CaSn2As in #123 / PBEsol+D3(BJ) (remark: doubtful: it includes the strain energy of another functional's geometry) / ΔHf: -0.5 eV/atom
Pt2AlGaGe2 in #115 / DFT (PBEsol) / electronic density of states near the Fermi level (within about 0.4 eV): 0.308 states/eV per atom / PtAlGe–PtGaGe mixing energy (F-43m endmembers as reference): 0.181 meV atom⁻¹
Hf2InC in #166 / DFT-LDA / volume per atom: 17 A^3/atom
Si in Ia-3 / r2SCAN meta-GGA (remark: doubtful: two programs disagree under PBEsol) / isotropically averaged linear thermal expansion coefficient (TEC) at room temperature: 2.817 ×10⁻⁶ K⁻¹ [experiment: Si (Fd-3m): linear thermal expansion coefficient 2.6 10⁻⁶/K (300 K)]
CdCN2 in #122, (100)-plane biaxial strain: -0.75% / DFT (PBEsol) (remark: without LO-TO splitting) / highest phonon wavenumber at q = 0 (without LO–TO splitting): 2064 1/cm
Hf2NbC2N in #107 / DFT (PBEsol) / electronic density of states near the Fermi level (within about 0.2 eV): 0.287 states/eV per atom / Hill-averaged shear modulus GH: 198.3 GPa / Hill-averaged Young's modulus: 481.5 GPa / C11: 546.2 GPa / C12: 207.9 GPa / C13: 107.1 GPa
TiRuAl in #189 / MS-PBEl / volume per atom: 15 A^3/atom
Mn2VAl3 in #123 / MACE-MPA-0 (machine-learned potential) / ΔHf: -0.3 eV/atom